Simulation summary

According to PBE, rutile TaO2 (P42/mnm) has an atomic volume of 12 Å^3/atom. Measurements on TaO2 (I41/a) find a volume of 11.31 Å³/atom (diffraction). According to PET-OMat-S (machine-learned potential), NiAl7 (P-6m2) (+1.5% biaxial strain in the (0001) plane) has an atomic volume of 16 Å^3/atom. According to PBEsol, ZnMgS2 (P-4m2) has a Voigt–Reuss–Hill shear modulus of 24.13 GPa, a polycrystalline Young's modulus (Hill) of 64.69 GPa, an elastic stiffness coefficient c11 of 109.7 GPa, an elastic stiffness coefficient c12 of 33.82 GPa and an elastic stiffness coefficient c13 of 57.88 GPa. According to optB88-vdW, PbZrO3 (Pm-3m) (on the lattice of PbTiO3) has a theoretical lowest direct band-gap energy E_dir of 2.545 eV. At the LDA level, Zn2Be2S3Se (P3m1) shows an atomic volume of 17 Å^3/atom. According to PBE, ZrOSe (P4/nmm) has a theoretical band-gap energy of 0.6 eV. At the LAK level, C36 Co2Nb (P63/mmc) (at 20 GPa) shows a DOS near EF (about ±0.4 eV) of 1.246 states/eV per atom. At the PBEsol level, a 2D slab of Mo2S3Se (+1.2% biaxial strain in its plane) shows an E_strained − E_unstrained of 3.960 meV atom⁻¹ and a mean in-plane 2D stress (positive = tensile) of 1.915 N/m. According to PBEsol, In3PAs2 (Pmm2) (+2% biaxial strain in the (001) plane) has an atomic volume of 28 Å^3/atom. According to WC, LaH2F (P6/mmm) has an elastic stiffness coefficient c33 of 243.9 GPa and an elastic stiffness coefficient c44 of 0.75 GPa. At the PBEsol level, fcc copper shows an atomic volume of 11 Å^3/atom. In the lab, Cu (Fm-3m) shows a volume of 11.60 Å³/atom (diffraction). At the LDA (VWN) level, mercury(II) bromide (P42/nmc) shows a theoretical band-gap energy of 1.1 eV. In the lab, HgBr2 (Cmc21) shows a band gap of 3.5 eV. According to PBE, HZO (Pc) has a theoretical band-gap energy of 3.8 eV. At the PBE level, NbTaO5 (P21/m) (+1.12% shear strain between [010] and [100]) shows a ⟨dNN⟩ of 1.883 angstrom, a min. Ta–1NN distance of 1.844 angstrom and a longest Ta bond length in the first coordination shell of 2.219 angstrom. At the PBE+D3(BJ) level, Ca2H2ClBr (P4mm) (-2% biaxial strain in the (001) plane) shows an a-axis lattice constant of 3.730 angstrom, a unit-cell parameter c of 7.538 angstrom, a density of 3.127 g/cc, a ⟨dNN⟩ of 2.483 angstrom, a min. H–1NN distance of 2.257 angstrom and a longest H bond length in the first coordination shell of 2.300 angstrom. According to LDA, Al2PAs (P3m1) (-1% biaxial strain in the (0001) plane) has an atomic volume of 21 Å^3/atom. According to PBEsol, Mg4Se3Te (Cm) (-3% biaxial strain in the (001) plane) has a theoretical lowest direct band-gap energy E_dir of 1.833 eV. According to revPBE, Si2GeSn (Pmma) (+1.6% uniaxial strain along [100]) has a DOS near EF (about ±0.2 eV) of 0.091 states/eV per atom. According to PBE, NiCu2 (I4/mmm) (+1.6% biaxial strain in the (001) plane) has an atomic volume of 12 Å^3/atom. At the rSCAN level, WMoSi4 (Cmmm) (-3% biaxial strain in the (100) plane) shows a DOS near EF (about ±0.2 eV) of 0.064 states/eV per atom. According to MACE-MPA-0 (machine-learned potential), AuCu2Ag (P3m1) (remark: without LO-TO splitting) has a maximum zone-center phonon frequency (no LO-TO splitting) of 213 1/cm. At the PBE level, hafnium titanate (Pc) (+1% uniaxial strain along [100]) (remark: doubtful) shows a mh* (harmonic average over directions) of 3.072 m_e. According to r²SCAN, Al2CoRu (P4/mmm) (-2.4% biaxial strain in the (001) plane, other dimensions held) has a ⟨dNN⟩ of 2.464 angstrom, a min. Ru–1NN distance of 2.516 angstrom and a longest Ru bond length in the first coordination shell of 2.516 angstrom. At the PBE level, TiW2HfSi4 (Pm) (-1% biaxial strain in the (001) plane) shows a DOS near EF (about ±0.2 eV) of 0.380 states/eV per atom.